Q: What does HSE06+D3 give for KAlGe2O6 in P-31m, #162?
A: The net magnetic moment μ is 0.00 Bohr magnetons per atom.

In experiments on PbTeO3 (C2/c), the volume is 17.46 Å³/atom (295 K, diffraction).
Q: What does hybrid DFT (HSE06) give for PbTeO3 in R3m?
A: The volume is 20.6 Å³ per atom.

Q: What does DFT (r2SCAN) give for TiWB2 in Amm2, #38?
A: The volume is 10.2 Å³ per atom.

Q: What does DFT (r2SCAN) give for orthorhombic Y(CO3)(OH)?
A: The formation energy per atom is -2.34 eV atom⁻¹.

Q: What does the Bethe-Salpeter equation (on r²SCAN's bands) give for dicesium mercury tetrabromide in Pnma, #62?
A: The total oscillator strength of the first bright excitonic transition is 0.81 per nm³, the energy of the lowest singlet exciton relative to the lowest triplet is 499.3 meV, the polarization-maximized oscillator strength of the lowest bright excitonic transition is 2.4 per nm³, the BSE binding energy of the lowest singlet exciton is 0.901 eV, the energy offset ΔE of the lowest optically bright exciton from the lowest singlet state is 0.000 meV and the splitting between the lowest singlet and the first non-dark singlet is 0.000 meV.

Experiment gives ThTe (CsCl type, Pm-3m) a density of 10.61 g/cm³ (X-ray density).
Q: What does r²SCAN+rVV10 give for thorium monotelluride in P6_3/mmc, #194?
A: The D_calc is 9.70 g/cm³, the E_coh is 5.68 eV atom⁻¹ and the total DOS at the Fermi energy is 0.609 per eV per atom.

Q: What does DFT (r2SCAN) give for ScV2B4C in R-3m, #166?
A: The net magnetic moment μ is 0.00 Bohr magnetons per atom.

Q: What does r²SCAN+rVV10, for the best-conducting or the mean polarisation give for Na7InS3 in I4/mmm, #139?
A: The lowest plasmon energy ħω_p (highest-conductivity or averaged polarization) is 2.24 eV.

Q: What does DFT (r2SCAN) give for Ni2Al2Ge in P-3m1, #164?
A: The net magnetic moment μ is 0.00 Bohr magnetons per atom.

Measurements on LiInS2 (Pna21) find a band gap of 3.57 eV (orthorhombic).
Q: What does DD-RSH-CAM with spin-orbit coupling give for orthorhombic lithium indium disulfide?
A: The theoretical energy band gap is 4.09 eV.

Task: estimate the r²SCAN+U result for UV2O6 in P-31m, #162.
Answer: D_calc 7.04 g/cm³ and decomposition energy (negative if stable) 63 meV/atom

Q: What does DFT (r2SCAN) give for NiCd in P4/mmm, #123?
A: The D_calc is 9.70 g/cm³, the E_coh is 2.78 eV atom⁻¹ and the total DOS at the Fermi energy is 0.365 per eV per atom.

Task: estimate the DFT (r2SCAN) result for Ba2AgTeO6 in I4/m, #87.
Answer: volume 14.8 Å³ per atom

Q: What does r²SCAN+rVV10 give for KI in Pm-3m?
A: The dn_avg/dP is 29.16 10⁻³ per GPa, the highest photoelastic stress coefficient is 3 per TPa, the maximum acousto-optic figure of merit M_2 for longitudinal waves is 16.16 10⁻¹⁵ s³/kg and the highest value of the Brillouin figure n⁷p²/(ρv) is 188.2 10⁻⁹ m² s/kg.

Task: estimate the r²SCAN+rVV10 result for Cs3K(TeO3)2 in P-3m1, #164.
Answer: net magnetic moment μ 0.00 Bohr magnetons per atom

Experiment gives V2O5 (Pmmn) an electronic permittivity of 4.
Q: What does DFT (r2SCAN) give for divanadium pentoxide in P4/n, #85?
A: The optical permittivity ε_opt is 5.63.